Task: estimate the PBEsol result for SnSi3C4 (Amm2) (remark: without LO-TO splitting).
Answer: highest Γ-point phonon frequency 834 cm^-1

Q: What does PBE+rVV10L give for CSiO₄ (F4̄3m) (remark: without LO-TO splitting)?
A: The highest Γ-point phonon frequency is 1291 cm^-1.

Task: estimate the SevenNet-l3i5+D3(BJ) (machine-learned potential) result for Ca₂HfZrO₆ (P4/mmm) (remark: without LO-TO splitting).
Answer: highest Γ-point phonon frequency 812 cm^-1

Task: estimate the CHGNet 0.3.0+D3(BJ) (machine-learned potential) result for Sb2O3 (Fd-3m) (remark: without LO-TO splitting).
Answer: highest Γ-point phonon frequency 661 cm^-1
In the lab, Sb2O3 (Pccn) shows a highest zone-centre phonon of 683.3 cm⁻¹ (powder, Raman).

Task: estimate the AM05 result for VFeBi (F-43m) (remark: without LO-TO splitting).
Answer: highest Γ-point phonon frequency 256 cm^-1

Task: estimate the PET-OMat-S (machine-learned potential) result for W4Nb (I4/mmm) (remark: without LO-TO splitting).
Answer: highest Γ-point phonon frequency 245 cm^-1

Q: What does SevenNet-0+D3(BJ) (machine-learned potential) give for HfGeSi2O8 (Cmm2) (remark: without LO-TO splitting)?
A: The highest Γ-point phonon frequency is 895 cm^-1.

Q: What does Stillinger-Weber (force field) give for Hg₂Zn₂SSe₃ (Pm) (remark: without LO-TO splitting)?
A: The highest Γ-point phonon frequency is 405 cm^-1.

Q: What does PBE+D3(BJ) give for Sn₄C₃Ge (P4̄m2) (remark: without LO-TO splitting)?
A: The highest Γ-point phonon frequency is 555 cm^-1.

Task: estimate the MACE-MPA-0 (machine-learned potential) result for NiAg (P6₃/mmc) (remark: without LO-TO splitting).
Answer: highest Γ-point phonon frequency 207 cm^-1

Q: What does MACE-MPA-0 (machine-learned potential) give for lonsdaleite (C) (P63/mmc) (-1% biaxial strain in the (0001) plane) (remark: without LO-TO splitting)?
A: The highest Γ-point phonon frequency is 1247 cm^-1.
As measured, unstrained C (diamond, Fd-3m) has a highest zone-centre phonon of 1332 cm⁻¹ (single crystal, Raman).

Q: What does SevenNet-l3i5 (machine-learned potential) give for anatase titanium dioxide (I4₁/amd) (remark: without LO-TO splitting)?
A: The highest Γ-point phonon frequency is 559 cm^-1.
In experiments on it, the highest zone-centre phonon is 639 cm⁻¹ (anatase, powder, Raman).

Q: What does MACE-MPA-0 (machine-learned potential) give for MgGeZn2O4 (P3m1) (remark: without LO-TO splitting)?
A: The highest Γ-point phonon frequency is 544 cm^-1.

Task: estimate the rev-vdW-DF2 result for famatinite-type Ga₃AlAs₄ (remark: without LO-TO splitting).
Answer: highest Γ-point phonon frequency 348 cm^-1

Task: estimate the PET-MAD-S 1.6+D3(BJ) (machine-learned potential) result for Cd₂STe (P3m1) (remark: without LO-TO splitting).
Answer: highest Γ-point phonon frequency 259 cm^-1

Q: What does PBE give for NaLiClBr (R3m) (uniaxially strained by -2.25% along [0001], zero transverse strain) (remark: without LO-TO splitting)?
A: The highest Γ-point phonon frequency is 292 cm^-1.

Task: estimate the r2SCAN result for 3R-calcium disilicide (R3̄m) ((0001) biaxial strain, ε = +2.4%) (remark: without LO-TO splitting).
Answer: highest Γ-point phonon frequency 394 cm^-1
Experimentally, unstrained CaSi2 (layered Zintl phase, R-3m) has a highest zone-centre phonon of 415 cm⁻¹ (powder, Raman spectroscopy).

Q: What does LDA give for YOCl (P4/nmm) (remark: without LO-TO splitting)?
A: The highest Γ-point phonon frequency is 537 cm^-1.

Q: What does PET-OMat-S (machine-learned potential) give for RuNiAl₂ (P4/mmm) (uniaxially strained by +1.6% along [001]) (remark: without LO-TO splitting)?
A: The highest Γ-point phonon frequency is 361 cm^-1.

Task: estimate the vdW-DF-cx result for wurtzite SiGe (P6₃mc) (remark: without LO-TO splitting).
Answer: highest Γ-point phonon frequency 403 cm^-1
Measurements on Si0.5Ge0.5 (diamond-type random alloy, Fd-3m) find a highest zone-centre phonon of 490 cm⁻¹ (film, 300 K, Raman scattering).

Q: What does r2SCAN give for niobium iron antimonide half-Heusler (remark: without LO-TO splitting)?
A: The highest Γ-point phonon frequency is 264 cm^-1.

Q: What does PBEsol give for MgZnO₂ (R3̄m) (uniaxially strained by +3% along [112̄0]) (remark: without LO-TO splitting)?
A: The highest Γ-point phonon frequency is 605 cm^-1.

Task: estimate the PBE+D3(BJ)+U result for ZnSnO2 (P4mm) (remark: without LO-TO splitting).
Answer: highest Γ-point phonon frequency 529 cm^-1

Task: estimate the MACE-MPA-0 (machine-learned potential) result for La₂RuGaO₆ (I4/m) (remark: without LO-TO splitting).
Answer: highest Γ-point phonon frequency 622 cm^-1